First-principles data

According to PET-OMAD-S (machine-learned potential), tetragonal CdO2Zn (space group P4/mmm) has a volume of 12 Å³/atom.
As measured, Ge (Fd-3m) has a volume of 22.64 Å³/atom (298 K, diffraction). According to GFN1-xTB (tight binding), lonsdaleite Ge has a volume of 24 Å³/atom.
When unstrained CdTi2 (I4/mmm) is measured, the volume is 18.36 Å³/atom (diffraction). According to MACE-MPA-0 (machine-learned potential), tetragonal CdTi2 (space group I4/mmm) ((001) plane strained biaxially by +0.8%) has a volume of 18 Å³/atom.
As measured, unstrained V (Im-3m) has a volume of 13.88 Å³/atom (diffraction). At the PBEsol level, cubic V (space group Im-3m) (uniaxial [001] strain of +1.5%) shows a volume of 13 Å³/atom.
According to PBEsol, trigonal MgO3Zn2 (space group P3m1) (uniaxial [0001] strain of +1%) has a volume of 12 Å³/atom.
Experimentally, ZnSe (F-43m) has a volume of 22.76 Å³/atom (diffraction). At the Stillinger-Weber (force field) level, zinc-blende ZnSe (space group F-43m) shows a volume of 23 Å³/atom.
As measured, unstrained Ga2Pt (Fm-3m) has a volume of 17.21 Å³/atom (diffraction). At the PBEsol level, CaF2-type Ga2Pt ((110) plane strained biaxially by -3%) shows a volume of 17 Å³/atom.
At the PET-OMat-S+D3(BJ) (machine-learned potential) level, trigonal GaN2Sc (space group P3m1) shows a volume of 13 Å³/atom.
At the PET-OMat-S (machine-learned potential) level, tetragonal AgAl2Cu (space group P4/mmm) shows a volume of 15 Å³/atom.
According to PBE+D3, tetragonal MgTe2Zn (space group P-4m2) ((001) plane strained biaxially by -0.5%) has a volume of 31 Å³/atom.
At the LDA level, rhombohedral Al3As4B (space group R3m) shows a volume of 20 Å³/atom.
Measurements on LaZn (Pm-3m) find a volume of 26.37 Å³/atom (diffraction). According to LDA, cubic LaZn (space group Pm-3m) has a volume of 24 Å³/atom.
In the lab, CSi (P3m1) shows a volume of 10.33 Å³/atom (diffraction). At the GFN1-xTB (tight binding) level, 15R-CSi (space group R3m) shows a volume of 11 Å³/atom.
Measurements on Pd2Ta (Immm) find a volume of 15.36 Å³/atom (diffraction). At the rev-vdW-DF2 level, orthorhombic Pd2Ta (space group Immm) shows a volume of 16 Å³/atom.
According to PBE, tetragonal C2HfSi (space group P-4m2) has a volume of 13 Å³/atom.
As measured, unstrained Ir (Fm-3m) has a volume of 14.15 Å³/atom (diffraction). According to PBE, fcc Ir (uniaxial [001] strain of +3.6%) has a volume of 15 Å³/atom.
Measurements on unstrained AlCuO2 (R-3m) find a volume of 10.04 Å³/atom (diffraction). At the PET-OMat-S (machine-learned potential) level, delafossite AlCuO2 (space group R-3m) ((0001) plane strained biaxially by -3%) shows a volume of 10 Å³/atom.
Experimentally, Pb (Fm-3m) has a volume of 30.32 Å³/atom (diffraction). At the PBE level, face-centered cubic Pb shows a volume of 32 Å³/atom.
At the PBE+D3(BJ) level, tetragonal Al2PSb (space group P-4m2) (uniaxial [100] strain of +1%) shows a volume of 24 Å³/atom.
At the PBEsol level, Ti2HfCN2 (space group I4mm) shows a volume of 10 Å³/atom.
Experiment gives C (Fd-3m) at ambient pressure a volume of 5.67 Å³/atom (293 K, diffraction). According to PET-OMAD-S (machine-learned potential), cubic diamond (C) (under 9 GPa pressure) has a volume of 5 Å³/atom.
In experiments on HgSe (F-43m), the volume is 27.98 Å³/atom (diffraction). At the PBEsol level, zinc-blende HgSe (space group F-43m) shows a volume of 29 Å³/atom.
When BrNa (Fm-3m) is measured, the volume is 26.65 Å³/atom (305 K, diffraction). According to PET-OMAD-S (machine-learned potential), rock salt BrNa has a volume of 26 Å³/atom.
According to revTPSS, trigonal AsGa2P (space group P3m1) has a volume of 22 Å³/atom.